First-principles data

- orthorhombic CuSi2N3 (Cmc21, orthorhombic), (1 1 0) facet, 4.7 Å film: HSE06 hybrid DFT calculated smallest direct gap 4.275 eV
- rhombohedral CdHgSSe (R3m, rhombohedral), (11-20) facet, 6.5 Å film: HSE06 hybrid DFT calculated smallest direct gap 1.987 eV
- orthorhombic GeSc2Se2Te2 (Imm2, orthorhombic): GLLB-SC calculated smallest direct gap 1.057 eV
- diamond cubic Si: PBE0@PBE calculated smallest direct gap 3.933 eV [lab value: smallest direct gap 3.4 eV (298 K, at Γ)]
- orthorhombic Bi2Se3 (bismuth selenide) (Pnma, orthorhombic), (1 0 0) facet, 11.7 Å film: HSE06@PBE calculated smallest direct gap 1.550 eV [lab value: bulk Bi2Se3 (tetradymite, R-3m): band gap 0.27 eV (298 K)]
- Ge2Si (C2/c), (001) surface, 16.2 Å film, hydrogen-capped: HSE06@PBE calculated smallest direct gap 1.393 eV
- orthorhombic GeSiO4 (Cmmm, orthorhombic), (0 1 0) facet, 12.2 Å film: HSE03 calculated smallest direct gap 3.935 eV
- tetragonal KAuCl4 (potassium gold chloride) (I4/mcm, tetragonal): HSE06@PBE calculated smallest direct gap 2.856 eV
- MgCdZnO3 (Cm), (010) surface, 5.0 Å film: GGA-PBE calculated smallest direct gap 1.670 eV
- antifluorite Li2O, (1 1 0) facet, 8.2 Å film: HSE06@PBE calculated smallest direct gap 4.793 eV
- monoclinic InGa3P2As2 (Cm, monoclinic), (0 1 0) facet, 4.0 Å film: HSE06@PBE calculated smallest direct gap 2.590 eV
- Cs2SnBrCl5 (I4mm), (100) surface, 14.8 Å film: HSE06 hybrid DFT calculated smallest direct gap 3.645 eV
- PdSe2 (Pa-3), (001) surface, 6.2 Å film: r2SCAN meta-GGA (remark: doubtful: the gap is so narrow that the bands may be crossed or inverted) calculated smallest direct gap 0.735 eV
- monoclinic Mg3CdO4 (magnesium cadmium oxide) (C2/m, monoclinic), (0 1 0) facet, 7.7 Å film: PBE0@PBE calculated smallest direct gap 2.994 eV
- rhombohedral Pb2SSe (R-3m, rhombohedral): GLLB-SC calculated smallest direct gap 0.837 eV [lab value: PbS0.5Se0.5 (alloy, Fm-3m): band gap 0.33 eV (300 K)]
- rhombohedral Al2CTe (R3m, rhombohedral), (11-20) facet, 9.1 Å film: GGA-PBEsol calculated smallest direct gap 0.585 eV
- monoclinic Bi4S3Se3 (Pm, monoclinic): PBE0@PBE calculated smallest direct gap 2.281 eV
- orthorhombic ScAlN2 (scandium aluminum nitride) (Pna21, orthorhombic), (0 1 0) facet, 3.4 Å film: r2SCAN+rVV10 calculated smallest direct gap 2.421 eV
- rhombohedral RbSbF6 (R-3, rhombohedral), (11-20) facet, 11.6 Å film: GGA-PBEsol calculated smallest direct gap 5.126 eV
- monoclinic WMoS3Se (Cm, monoclinic), sheet, 3 layers: r2SCAN+D3(BJ) calculated smallest direct gap 0.901 eV
- ferruccite (NaBF4), (0 0 1) facet, 3.5 Å film: PBE+D3(BJ) calculated smallest direct gap 7.798 eV
- BaSrTiSnO6 (I-4): GGA-PBEsol calculated smallest direct gap 3.088 eV
- trigonal InGaAlN3 (indium gallium aluminum nitride) (P3m1, trigonal), (11-20) facet, 6.5 Å film: HSE06@PBE calculated smallest direct gap 2.256 eV
- rhombohedral Ge3C (R3m, rhombohedral), (11-20) facet, 7.3 Å film: GGA-PBE (remark: doubtful: the gap is so narrow that the bands may be crossed or inverted) calculated smallest direct gap 0.150 eV